Compound & Space group & Case & Method & Remark & Result & observed \\
\hline
BaCu$_{3}$O$_{4}$ & Cmmm, orthorhombic & - & optB86b-vdW & - & magnetic moment 0.07 μB per atom & - \\
Ag$_{2}$InGaS$_{4}$ & I$\bar{4}$, tetragonal & - & PET-MAD-S 1.6 (machine-learned potential) & - & atomic volume 23.0 Å³/atom & - \\
Pt2Mo-type VNi$_{2}$ & Immm, orthorhombic & - & HSE12s & without LO-TO splitting & highest optical phonon frequency at Γ 285 cm^-1 & - \\
Al$_{2}$B$_{2}$N$_{2}$SbAs & Cm, monoclinic & in the unit cell of Ga$_{2}$B$_{2}$N$_{2}$SbAs & DFT-r2SCAN & - & lowest q = 0 optical phonon frequency ν$_{opt}$ (minus sign if imaginary) 97.80 cm^-1 & - \\
CsSnGaF6 & P1 & -3.6% uniaxial strain along [001], other dimensions held & CAM-B3LYP & doubtful: this method may have relaxed the cell to another structure than the given one & lowest q = 0 optical phonon frequency ν$_{opt}$ (minus sign if imaginary) 21.82 cm^-1 & - \\
SrNi$_{4}$O$_{8}$ & R$\bar{3}$m, rhombohedral & - & r²SCAN+rVV10 & - & magnetic moment 0.15 μB per atom & - \\
YAsO$_{2}$F$_{2}$ & P$\bar{4}$m2, tetragonal & - & DFT (LDA) & - & atomic volume 11.9 Å³/atom & - \\
Cd$_{5}$SSe$_{3}$Te & R3m, rhombohedral & pressurized to 4 GPa & Stillinger-Weber (force field) & without LO-TO splitting & highest optical phonon frequency at Γ 372 cm^-1 & - \\
Pd$_{2}$AuIn & P4/mmm, tetragonal & - & DFT-r2SCAN & - & lowest q = 0 optical phonon frequency ν$_{opt}$ (minus sign if imaginary) 94.93 cm^-1; e-ph resistivity at 300 K (I ∥ ab) 12.26 uOhm cm; phonon-limited resistivity along the c axis at 300 K 7.884 uOhm cm; λ$_{e}$-ph 0.142; electronic mean free path ℓ at 300 K 24.61 nm & - \\
CdMg$_{3}$ZnSTe$_{4}$ & Cm, monoclinic & - & DFT-HSE06 & - & ΔH$_{f}$ -0.92 eV atom⁻¹ & - \\
ZrTaNb4N6 & P-6m2 & - & r²SCAN+SOC & - & ΔH$_{f}$ -1.38 eV atom⁻¹ & - \\
SiS$_{2}$ & Fdd2, orthorhombic & - & DFT-r2SCAN & - & atomic volume 25.7 Å³/atom & SiS2 (I-42d): volume 21.34 Å³/atom (diffraction) \\
AuPdIn$_{2}$ & Pm, monoclinic & - & DFT-PBEsol & doubtful: it relaxed to a cell whose proportions differ from the given one's by over 8% & VRH Poisson's ratio 0.392; longitudinal wave speed c$_{L}$ in a polycrystal 3.392 km/s; polycrystalline shear wave velocity 1.430 km/s; θ$_{D}$ from the mean sound velocity 180.1 K & - \\
Ga$_{3}$Al$_{2}$N$_{4}$Sb & R3m, rhombohedral & - & OFR2 & - & ΔH$_{f}$ -0.78 eV atom⁻¹ & - \\
SrCa$_{2}$As$_{2}$ & P$\bar{3}$m1, trigonal & - & DFT-r2SCAN & - & ΔH$_{f}$ -1.40 eV atom⁻¹ & - \\
KIF$_{2}$ & P6$_{3}$/mmc, hexagonal & (10$\bar{1}$0)-plane biaxial strain: +1.5% & LDA+SOC & - & E(ε) − E(0) 1.137 meV/atom; average in-plane stress (σ$_{xx}$ + σ$_{yy}$)/2 (tensile > 0) 0.511 GPa & - \\
Ca$_{3}$AlN$_{3}$ & P4/mmm, tetragonal & - & DFT-PBEsol & - & computed VBM–CBM gap 0.00 eV & - \\
GaAl$_{2}$N$_{3}$ & P$\bar{3}$m1, trigonal & - & DFT-r2SCAN & - & cell parameter a 2.898 Å; unit cell dimension c 7.107 Å; ρ 5.322 g/cm^3; mean nearest-neighbor separation 2.039 Å; smallest first-neighbour distance of aluminum 2.027 Å; longest Al–neighbour distance in the first coordination sphere 2.037 Å & - \\
PdNiIn$_{2}$ & P4/mmm, tetragonal & - & DFT-PBEsol & - & lowest q = 0 optical phonon frequency ν$_{opt}$ (minus sign if imaginary) 102.0 cm^-1; e-ph resistivity at 300 K (I ∥ ab) 9.919 uOhm cm; phonon-limited resistivity along the c axis at 300 K 11.26 uOhm cm; λ$_{e}$-ph 0.434; electronic mean free path ℓ at 300 K 11.06 nm & - \\
2H-WSe$_{2}$ & - & - & DFT-HSE06 & - & computed VBM–CBM gap 1.50 eV & band gap 1.2 eV (indirect) \\
CsK4CuO2S & P4/mmm & - & DFT-r2SCAN & without LO-TO splitting & highest optical phonon frequency at Γ 639 cm^-1 & - \\
YHBrI & P6$_{3}$mc, hexagonal & - & r²SCAN+D3(BJ) & - & atomic volume 24.4 Å³/atom & - \\
Sr2PtCuAs2 & P-6m2 & - & SCAN & - & atomic volume 22.8 Å³/atom & - \\
TaMo$_{4}$ & R$\bar{3}$m, rhombohedral & - & DFT-PBEsol & without LO-TO splitting & highest optical phonon frequency at Γ 246 cm^-1 & - \\